Calculated properties

At the HSE06 level, MnFeNiGa (F4̄3m, No. 216) (remark: doubtful: the run may have ended in a false, metastable or unconverged electronic or spin state) shows a largest spin moment on one atom of 4.023 μB.

At the HSE06 level, NaMoTl₂F₆ (Fm3̄m, No. 225) (+2% (111) biaxial strain) shows a largest spin moment on one atom of 1.994 μB, an energy relative to the unstrained cell of 2.500 meV/atom and a mean in-plane stress, positive in tension of 1.172 GPa.

According to r²SCAN, CoCu₂In₂ (P3m1, No. 156) (remark: doubtful) has a largest spin moment on one atom of 1.542 μB.

Measurements on NiTiO3 (R-3) find an ordered moment of 2.25 μB (powder, for Ni, neutron diffraction). At the PBEsol+U level, ilmenite NiTiO₃ (R3̄, No. 148) (remark: not the ground state) shows a largest spin moment on one atom of 1.787 μB.

According to HSEsol, La₂CoNiO₆ (R3̄, No. 148) has a largest spin moment on one atom of 1.628 μB.

At the TPSSh level, NaCrTiS₄ (Cm, No. 8) (P = 2.5 GPa) shows a largest spin moment on one atom of 2.897 μB.

According to rVV10, alpha-MoCl₃ has a largest spin moment on one atom of 1.399 μB.

According to PBEsol, TlMnF6 (R-3) (remark: doubtful: two programs disagree under PBEsol) has a largest spin moment on one atom of 2.544 μB.

At the PBEsol+SOC level, La₆CoO₁₂ (R3̄, No. 148) shows a largest spin moment on one atom of 1.583 μB and a largest orbital moment on one atom, in size of 0.048 μB.

At the PBEsol level, LiRuF6 (R-3) shows a largest spin moment on one atom of 1.717 μB.

At the r2SCAN+D3(BJ) level, Mg₂VO₄ (C2/m, No. 12) shows a largest spin moment on one atom of 0.859 μB.

At the HSE06 level, BaSrLaRuO6 (R3) (+3% uniaxial strain along [11-20], other dimensions held) (remark: not the ground state) shows a largest spin moment on one atom of 1.897 μB, an energy relative to the unstrained cell of 8.462 meV/atom and a uniaxial stress, positive in tension of 5.832 GPa.

At the HSE06 level, NiZrF6 (Fm-3m) (-1.5% biaxial strain in the (001) plane) shows a largest spin moment on one atom of 1.812 μB, an energy relative to the unstrained cell of 5.555 meV/atom and a mean in-plane stress, positive in tension of -3.853 GPa.

According to HSE06, Pb₂Fe₂OS₂F₂ (I4/mmm, No. 139) (P = 4 GPa) has a largest spin moment on one atom of 3.466 μB.

At the LAK level, vacancy-ordered double perovskite Cs₂RuBr₆ shows a largest spin moment on one atom of 1.499 μB.

At the PBEsol level, Cs₂BaMnBr₆ (P3̄m1, No. 164) shows a largest spin moment on one atom of 4.480 μB.